Simulation summary

optB86b-vdW run on orthorhombic Co2ZrSnH6 [Amm2], ferromagnetic configuration (remark: doubtful) finished: largest spin moment on one atom = 0.220 μB
DFT-PBEsol run on trigonal ordered CdS0.5Te0.5 [P3m1], +1% [11-20] uniaxial strain finished: lattice constant a = 4.353 Å, lattice constant c = 14.24 Å, density = 5.423 g/cm³, mean distance to the nearest neighbour = 2.624 Å, shortest distance from Cd to its first shell of neighbours = 2.518 Å, longest distance from Cd to its first shell of neighbours = 2.826 Å
DFT-PBEsol run on tetragonal Mn2AuGa [P4/mmm] finished: net moment = 0.00 μB per atom
MACE-MPA-0 (machine-learned potential) run on Co2NiSi6 [I4/mmm], +1% uniaxial strain along [100] (remark: without LO-TO splitting) finished: top optical phonon = 366 cm⁻¹
DFT-PBEsol run on monoclinic BiSbS3 [C2], (001) plane strained biaxially by +1% finished: volume = 24.8 Å³ per atom
DFT-r2SCAN run on rock-salt SnTe [Fm-3m] finished: volume = 32.3 Å³ per atom [experiment: volume 31.11 Å³/atom (diffraction)]
DFT (LDA) run on rhombohedral ordered AlAs0.5Sb0.5 [R3m], (10-10) plane strained biaxially by +2.4% finished: volume = 26.1 Å³ per atom
DFT-PBEsol run on monoclinic NiCu3 [C2/m] finished: lattice constant a = 8.286 Å, lattice constant b = 2.506 Å, lattice constant c = 4.324 Å, density = 9.370 g/cm³, mean distance to the nearest neighbour = 2.487 Å, β of the conventional cell = 100.2 °
DFT-PBEsol run on wurtzite ZnS [P63mc], -1% uniaxial strain along [11-20] finished: static permittivity = 8.8 [experiment: unstrained ZnS (β, F-43m): static permittivity 8.3]
DFT (LDA) run on rhombohedral ordered Cs0.5Na0.5F [R-3m] finished: hole mass (harmonic mean over directions) = 1.786 m_e
DFT-PBE run on DyFePd [Pnma] finished: energy of formation = -0.32 eV per atom
SevenNet-l3i5 (machine-learned potential) run on tetragonal Hf2TiSiO8 [I-4m2] finished: energy of formation = -3.19 eV per atom
DFT-PBE run on tetragonal Sr2HfZrO6 [P4/mbm] finished: energy of formation = -3.34 eV per atom
MACE-MPA-0 (machine-learned potential) run on GaAlP2 [P3m1] finished: bulk modulus = 87 GPa
DFT-PBEsol run on tetragonal Ga2ScAlO6 [P4/mmm] finished: volume = 11.4 Å³ per atom
DFT-PBEsol run on moly disulfide, nanosheet, at the lattice parameters of MoSe2 finished: lowest optical phonon at the zone centre (negative if imaginary) = 272.1 cm⁻¹
HSE06@PBE run on trigonal La2YLuO6 [P3m1], -0.5% [0001] uniaxial strain finished: theoretical band gap = 5.99 eV
DFT-PBEsol run on cubic Sc3GaB [Pm-3m], pressurized to 6 GPa finished: volume = 17.9 Å³ per atom
DFT-PBE run on monoclinic lutetium orthoaluminate [C2/m] finished: mean electron mass = 0.39 electron masses
DFT-PBE run on TiNbC [R3m] finished: volume = 13.7 Å³ per atom
DFT-PBE run on monoclinic HfSnO4 [P2/c], (010) plane strained biaxially by -3.6% finished: volume = 13.8 Å³ per atom
PBE0@PBE run on orthorhombic ordered GeS0.5Se0.5 [Pmc21], +3% equibiaxial strain in (001), other strain components zero finished: theoretical band gap = 2.39 eV [experiment: unstrained GeS0.5Se0.5 (alloy, Pnma): band gap 1.28 eV (optical absorption)]
DFT (LDA) run on orthorhombic Ag3Sn (remark: doubtful: it includes the strain energy of another functional's geometry) finished: energy of formation = -0.04 eV per atom [experiment: formation enthalpy -18.76 kJ/mol (298.15 K, solid-state EMF at 327-427 K)]
DFT-r2SCAN run on orthorhombic Pt5PdGe2Si [Amm2], pressurized to 9 GPa finished: lattice constant a = 3.543 Å, lattice constant b = 11.31 Å, lattice constant c = 6.511 Å, density = 15.97 g/cm³, mean distance to the nearest neighbour = 2.470 Å, shortest distance from Si to its first shell of neighbours = 2.458 Å
revPBE run on CaMg4Mn [P-6m2] finished: net moment = 0.68 μB per atom
DFT (LDA) run on 1T-hafnium(IV) selenide (remark: doubtful: the gap is so narrow that the bands may be crossed or inverted) finished: theoretical smallest direct gap = 1.184 eV [experiment: smallest direct gap 2.02 eV (1T, reflectivity)]
DFT-r2SCAN run on tetragonal Au2ZnSnTe4 [I-42m] finished: density of states within about 0.2 eV of the Fermi level = 0.122 states/eV per atom
DFT-PBE run on orthorhombic Mn3CoNi4 [Cmmm], (001) plane strained biaxially by +0.8% finished: largest spin moment on one atom = 3.429 μB, mean in-plane stress, positive in tension = 2.370 GPa
PBE0 run on B1 strontium monoselenide, -1.2% [001] uniaxial strain finished: theoretical band gap = 4.09 eV [experiment: unstrained SrSe (NaCl type, Fm-3m): optical gap 3.73 eV (300 K, absorption edge)]
r2SCAN+rVV10 run on Rb2NiTe2 [Immm], -1% uniaxial strain along [010] finished: theoretical band gap = 0.73 eV
DFT (LDA) run on ferroelectric lithium metaniobate, (10-10) plane strained biaxially by -1% finished: theoretical smallest direct gap = 3.354 eV [experiment: unstrained LiNbO3 (R3c): smallest direct gap 4.12 eV (optical absorption)]
DFT-PBE run on rhombohedral Co2CuAl2 [R-3m], (0001) plane strained biaxially by -2.4% finished: theoretical band gap = 0.00 eV